With Meep, on r2SCAN+rVV10, we obtain for Hg2Ta3Se6 [P3m1] (gap: HSE06) a mask-induced best-focus difference between two pitches of 6.0 nm and a photomask dense-line image contrast of 95.6 %.
With DFT (r2SCAN), we obtain for the (110) surface of Cs8Pt [I4/m] a WF of 1.89 eV.
Calculations on NiF3 [C2/c] with r2SCAN+U yield a largest atomic magnetic moment of 1.00 μB, a volume magnetization μ0M of 0.27 T and a magnitude of the spin polarization at the Fermi level of 100 %.
In experiments on Ga2ZnGeN4 (alloy, P63mc), the band gap is 3.02 eV. Calculations on Ga2ZnGeN4 [Pmn2_1, #31] with r2SCAN+rVV10 yield a theoretical minimum direct energy gap of 2.33 eV.
With DFT (r2SCAN), we obtain for TlZn10Hg [I4_1/amd, #141] an atomic volume of 16.8 Å^3/atom.
Calculations on Ga6WTa9C2 [P312, #149] with r2SCAN, intrinsic part, bands filled at 300 K (remark: two meshes differ by 20) yield a collinear spin Hall conductivity from r2SCAN with spins parallel to the spin current of 39 ħ/e S/cm.
Calculations on CuB6Se2 [C2/c, #15] with DFT (r2SCAN) yield a net magnetization of 0.00 μB/atom.
With rev-vdW-DF2, we obtain for BiTe4 [R-3m, #166] an atomic volume of 33.2 Å^3/atom.
Calculations on CoPt3 [Pm-3m] (j: 1.2, double counting: fixed, bands: r2scan, kelvin: 600) with r2SCAN+DMFT at 600 K with J = 1.2 eV and a fixed double counting, paramagnetic, with an assumed rate for phonons (remark: with mostly assumed scattering) yield a DMFT resistivity in the paramagnetic state at 600 K of 32 uOhm cm and a paramagnetic-state thermoelectric power at 600 K from dynamical mean-field theory of 4 μV/K.
With r2SCAN+rVV10, we obtain for Bi4SiTe7 [P-3m1, #164] a formation energy of -0.17 eV/atom.
Calculations on Ba3PbSe4 [Pm-3m] with r2SCAN+rVV10 yield a net magnetization of 0.00 μB/atom.
With AMSET without the carriers' screening of phonons (r2SCAN's bands fitted to HSE06's, with spin-orbit coupling), we obtain for B1 InN a μp at 600 K from AMSET of 18 cm²/(V s), an AMSET power factor S²σ at optimal hole doping at 600 K of 87.7 μW/(cm K²), an AMSET-predicted Seebeck coefficient α at nh = 10¹⁹ cm⁻³ and T = 600 K of 585 μV/K, a maximum p-type thermoelectric figure of merit at 600 K (assumed κL) of 2.46, a second-best-axis μp at 600 K computed with AMSET of 18 cm²/(V s) and an intrinsic hole–polar-phonon scattering rate at 600 K of 150.4 per ps.
With DFT (r2SCAN), we obtain for PbAs2Te4 [C2/c] (carriers: holes, per-atom: 0.05) a superconducting Tc at 0.05 holes/atom (r2SCAN) of 3.6 K, a superconducting Tc from an anisotropic r2SCAN calculation at a hole concentration of 0.05 per atom of 4.0 K, an e-ph coupling parameter for 0.05 doped holes per atom using the r²SCAN functional of 0.78 and an Allen–Dynes log-average phonon frequency (0.05 holes/atom, r2SCAN) of 7.6 meV.
With DFT (r2SCAN), we obtain for AlZn3 [Pm-3m, #221] a theoretical energy gap of 0.00 eV.
Calculations on a (0001)-oriented surface of Zn4Cu11GeSe16 [R3m, #160] with DFT (r2SCAN) yield a surface energy per unit area of 0.42 J m-2.
With DFT (r2SCAN), we obtain for a (211)-oriented surface of pyrochlore Ta2Pb2O7 a surface energy per unit area of 0.68 J m-2.
Calculations on NbHf5Ba5KO18 [Pmmm, #47] with DFT (r2SCAN) yield a formation energy of -3.51 eV/atom.
Calculations on VTiSrTl5S8 [P2, #3] with r2SCAN+rVV10 yield a net magnetization of 0.00 μB/atom.
Calculations on Hg2TeF5 [C2, #5] (wavelength: 326, thickness: 10) with r2SCAN, for the best-conducting or the mean polarisation yield a lowest plasmon energy (best-conducting or mean polarization) of 1.99 eV and a threshold energy for interband transitions to give ε″ = 1 (most conductive or averaged polarisation) of 3.52 eV.
Calculations on TbAu3In2 [P63/mmc] with DFT (PBEsol) yield a crystallographic density Dx of 13.19 g cm⁻³, an E_compound − E_competing phases of 35 meV per atom and a Fermi-level density of states of 0.26 per eV per atom.
With Eliashberg theory (on r2SCAN's linear response, with PBEsol's spin-orbit correction), we obtain for Sc2SbTe [P6_3/mmc, #194] (spin-orbit: if heavy) an isotropic Eliashberg Tc (r2SCAN, SOC-corrected where applicable) of 0.0 K, a superconducting transition temperature from anisotropic Eliashberg theory in r2SCAN, including any correction for spin-orbit coupling of 0.0 K, a r2SCAN electron-phonon coupling constant λ including any spin-orbit correction of 0.27, a logarithmic moment ω_log of the Eliashberg spectral function at the r2SCAN level, after any spin-orbit correction of 17.5 meV, a r2SCAN electronic specific heat coefficient γ, including any spin-orbit correction of 7.99 mJ/(mol K²) and a λ × mean-squared phonon energy of 115 meV².
With DFT (r2SCAN), we obtain for MgKAsO4 [P6_3, #173] a total (electronic + ionic) dielectric constant of 7.2.
Calculations on a (10-10)-oriented surface of TlPd [P6_3/mmc, #194] with DFT (r2SCAN) yield a surface energy per unit area of 0.13 J m-2.
Calculations on Si2OS3 [P-31m, #162] with DFT (r2SCAN) yield a shear modulus of elasticity of 10 GPa and a modulus of elasticity in tension of 25 GPa.